ramsdellite MnO2 [Pnma, orthorhombic] by LDA (remark: not the ground state) → lattice constant a 8.824 Å, lattice constant b 2.807 Å, lattice constant c 4.569 Å, density 5.103 g/cm³, mean distance to the nearest neighbour 1.862 Å, shortest distance between two atoms 1.857 Å [experiment: a = 9.32, b = 2.85, c = 4.46 Å (diffraction, on the paper's own axes), density 4.83 g/cm³ (ramsdellite, measured specific gravity)]
rubidium manganese telluride (Rb2MnTe2) [C2/c, monoclinic], neutral vacant Mn site (Va(Mn)), supercell size: 30 atoms by RPBE → net spin moment of the cell 23 μB, largest spin moment on one atom 4.299 μB
calcium nitride (Ca2N) [R-3m, rhombohedral], (11-20) slab, 5.3 Å thick film by PBEsol → surface energy 0.9 J/m²
lead titanium tin oxide (Pb2TiSnO6) [Amm2, orthorhombic], neutral vacant O site (Va(O)) (site 4 of 5), 30 atoms per supercell, pure elements as reference by PBEsol → defect formation energy 3.4 eV
ordered Ga0.5Al0.5As [P3m1, trigonal], neutral vacant As site (Va(As)) (site 2 of 6), supercell size: 36 atoms by PBE → calculated gap between filled and empty levels 0.000 eV
Si6C5Ge [Cm, monoclinic], S-for-C substitution (S(C)) (site 3 of 5), 1 out of 15 by r2SCAN → substitution energy 1.4 eV
Ru-Ir compound RuIr [R-3m, rhombohedral] by r2SCAN → lattice constant a 2.700 Å, lattice constant c 13.24 Å, density 17.48 g/cm³, mean distance to the nearest neighbour 2.700 Å, shortest distance between two atoms 2.700 Å
tin zinc oxide (Sn3ZnO4) [Pmm2, orthorhombic], 2D sheet, 1-layer-thick film by PBE+D3(BJ) → cleavage energy 0.4 J/m²